Calculated properties

Calculations on Y substituting for Hf (next to 3 Se and 3 Te) in Hf2ZrSeTe5 (space group P3m1) (25% Y) with r2SCAN+D3(BJ) yield a near-Fermi-level density of states (DOS, window half-width ≈ 0.4 eV) of 0.254 states/eV per atom.
In the lab, HgDy (Pm-3m) shows a volume of 24.84 Å³/atom (diffraction). Calculations on cubic HgDy (space group Pm$\bar{3}$m) with r2SCAN meta-GGA yield a mean atomic volume of 25.9 Å³/atom.
With v2-sregTM, we obtain for Hf substituting for Ca in CaMg2Au2 (space group I4/mmm) (1 in 5) a near-Fermi-level density of states (DOS, window half-width ≈ 0.4 eV) of 0.472 states/eV per atom.
Calculations on monoclinic BiAgBaSe$_{3}$ (space group P2$_{1}$/m) with SevenNet-l3i5 (machine-learned potential) (remark: without LO-TO splitting) yield a maximum zone-center phonon frequency (no LO-TO splitting) of 144 cm-1.
With rVV10, we obtain for a nanosheet of rhombohedral ordered InTe$_{0.5}$S$_{0.5}$ (space group R3m) (2L) a CBM effective mass of 0.15 m_e.
With HSE06 hybrid DFT, we obtain for the (1 1 0) tetragonal RuSc$_{4}$Mg$_{3}$ surface (space group P4/mmm) (d$_{slab}$ = 4.5 Å) an electron work function of 3.35 eV.
Calculations on a neutral Ag interstitial in Ba2Pd3AgSb4 (space group P-4m2) (30-atom cell, from the pure elements) with optB88-vdW (remark: doubtful: it includes the strain energy of another functional's geometry) yield an energy of formation of 1.71 eV.
Calculations on the (0 1 0) monoclinic Y$_{6}$C$_{2}$N surface (space group C2/m) (d$_{slab}$ = 5.3 Å) with r2SCAN+SOC yield an electron work function of 2.95 eV.
With DFT (PBEsol), we obtain for KNaCdSnS4 (space group I-4) (remark: without LO-TO splitting) a maximum zone-center phonon frequency (no LO-TO splitting) of 349 cm-1.
With r2SCAN meta-GGA, we obtain for the (1 0 0) tetragonal Al$_{2}$InNP$_{2}$ surface (space group I$\bar{4}$m2) (d$_{slab}$ = 5.6 Å) a conduction band minimum below the vacuum level of 4.42 eV.
With SG4, we obtain for the (11$\bar{2}$0) rhombohedral ZnHf$_{2}$C surface (space group R$\bar{3}$m) (d$_{slab}$ = 9.7 Å) a near-Fermi-level density of states (DOS, window half-width ≈ 0.2 eV) of 0.659 states/eV per atom.
In experiments on bulk SnO2 (P42/mnm), the band gap is 3.6 eV (bulk). With HSE06 hybrid DFT, we obtain for the (1 0 1) rutile tin dioxide surface (space group P4$_{2}$/mnm) (d$_{slab}$ = 5.3 Å) a theoretical minimum vertical band gap of 2.443 eV.
Calculations on the neutral calcium vacancy in monoclinic Zn$_{3}$AuCa (space group C2/c) (30-atom supercell, referenced to the pure elements) with SG4 (remark: doubtful: it includes the strain energy of another functional's geometry) yield an energy of formation of 2.64 eV.
Calculations on trigonal CrMo$_{2}$WN$_{4}$ (space group P3m1) with r2SCAN meta-GGA yield a near-Fermi-level density of states (DOS, window half-width ≈ 0.4 eV) of 0.471 states/eV per atom.
With r2SCAN meta-GGA, we obtain for the (0001) hexagonal Mo$_{3}$BaTe$_{3}$ surface (space group P6$_{3}$/m) (d$_{slab}$ = 9.1 Å) a surface formation energy of 0.71 J m-2.
With HSE06+D3(BJ), we obtain for the neutral sulfur vacancy (site 2 of 4) in rhombohedral ordered In$_{0.25}$Ga$_{0.75}$S (space group R3m) (32-atom supercell, referenced to the pure elements) (remark: doubtful: it includes the strain energy of another functional's geometry) an energy of formation of 2.45 eV.
Calculations on cubic Ba$_{4}$O$_{3}$ (space group P$\bar{4}$3m) with r2SCAN meta-GGA yield a lattice parameter a of 6.058 angstrom, a theoretical density of 4.460 g/cc, a ⟨d$_{NN}$⟩ of 2.567 angstrom and an average distance d$_{avg}$ from Ba to the 3 nearest atoms of 2.567 angstrom.
With DFT (PBEsol), we obtain for the neutral aluminum vacancy (site 2 of 4) in triclinic Al$_{2}$GaN$_{2}$P (space group P1) (24-atom supercell) (remark: doubtful) a total magnetic moment per cell of 0.500 μ_B and a highest spin magnetic moment among all atomic sites of 0.214 μ_B.
With PET-OMAD-S (machine-learned potential), we obtain for orthorhombic Al$_{2}$Cu$_{2}$Pt$_{3}$Pd (space group Fmm2) a transverse sound velocity v$_{t}$ of the polycrystalline aggregate of 2.346 km/s and an elastic Debye temperature θ$_{D}$ of 328.5 K.
With r2SCAN meta-GGA, we obtain for indium replacing arsenic in cubic Cu$_{3}$AsS$_{4}$ (space group P$\bar{4}$3m) (sublattice concentration 1/4) a lattice parameter a of 5.280 angstrom, a mean distance between the dopant and its 4 nearest neighbours of 2.471 angstrom and a volumetric strain based on volume per atom of 1.155 %.
Calculations on Cd substituting for Mg (site 1 of 4) in Mg9In2Al (space group P4/mmm) (1 in 36) with r2SCAN meta-GGA yield an energy of substitution of -0.07 eV.
Calculations on the (1 1 0) orthorhombic InLaOSe$_{2}$ surface (space group Aem2) (d$_{slab}$ = 10.6 Å) with HSE06 hybrid DFT yield an ionisation energy of 6.03 eV.
Calculations on rhombohedral PtCo$_{3}$Ir$_{4}$Sr$_{8}$ (space group R3m) with r2SCAN meta-GGA yield a net spin moment of 0.41 μB per atom.
With r2SCAN meta-GGA, we obtain for SiC3O8 (space group C2) a ΔH$_{f}$ of -1.42 eV per atom.